First-principles data

## Tl2AsGeH (space group P21/m)
rev-vdW-DF2 results
DOS within ~0.2 eV of EF: 0.210 states/eV per atom

## Rb2RuF6 (space group P-3m1), on the lattice of Cs2RuF6
GGA-PBEsol results
DOS within ~0.2 eV of EF: 0.888 states/eV per atom
spin polarization ratio near the Fermi energy: -100 %
elastic modulus C11: 22.28 GPa
elastic modulus C12: 7.52 GPa
elastic modulus C13: -1.83 GPa
elastic modulus C33: 5.40 GPa

## CuSbSn (space group I4mm, no. 107)
HSE06+D3(BJ) results
calculated E_gap: 0.00 eV

## Al2O6PbZr (space group R3, no. 146)
SevenNet-l3i5+D3(BJ) (machine-learned potential) results
VRH shear modulus G: 77.66 GPa
aggregate Young's modulus Y (VRH): 199.2 GPa
elastic modulus C11: 317.9 GPa
elastic modulus C12: 135.3 GPa
elastic modulus C13: 70.23 GPa
elastic modulus C33: 224.4 GPa

## AlAsSSe3 (space group P1, no. 1)
r²SCAN results
cell volume per atom: 27.1 Å³/atom

## copper(I) azide (space group I41/amd, no. 141), at 4 GPa
optB88-vdW results
calculated direct band gap: 0.896 eV
measured: CuN3 (I41/a) at ambient pressure: band gap 4.17 eV

## HfK2Li2S4 (space group C2/m, no. 12), +2.25% shear strain between [010] and [001]
HSE06 results
remark: doubtful
me*: 0.53 m_e

## AgAsCaS4 (space group C2, no. 5)
SCAN results
remark: doubtful: it includes the strain energy of another functional's geometry
formation energy: -0.73 eV per atom

## SrCoZnGa2 (space group P4/mmm)
revTPSS results
calculated E_gap: 0.00 eV

## AuNi2Zn (space group P4/mmm, no. 123), at 5 GPa
HISS results
remark: doubtful: the cell isn't fully relaxed
net spin moment: 0.50 Bohr magnetons per atom

## ordered Mg0.5Cd0.5GeP1.5As0.5 (space group P1, no. 1)
HSE06 results
remark: doubtful: it includes the strain energy of another functional's geometry
formation energy: -0.26 eV per atom

## CuMg7O8 (space group R-3m, no. 166), at 5 GPa
r²SCAN results
net spin moment: 0.06 Bohr magnetons per atom

## V3Cr4 (space group R-3), +0.5% uniaxial strain along [0001]
r²SCAN results
cell volume per atom: 12.0 Å³/atom

## CoMo2Rh (space group P4/mmm, no. 123)
GGA-PBEsol results
remark: doubtful: the average over energy may be far from the value at the Fermi level itself, and can even change the other way
DOS within ~0.2 eV of EF: 0.666 states/eV per atom

## Bi2Ge2Te5 (space group P1, no. 1), P1 order with 61% unlike pairs
r²SCAN results
me*: 0.13 m_e

## bismuth dioxide (space group C2/c, no. 15), +3% biaxial strain in the (100) plane
GLLB-SC results
calculated direct band gap: 2.185 eV
measured: unstrained BiO2 (C2/c): optical gap 2.0 eV (at an unstated temperature)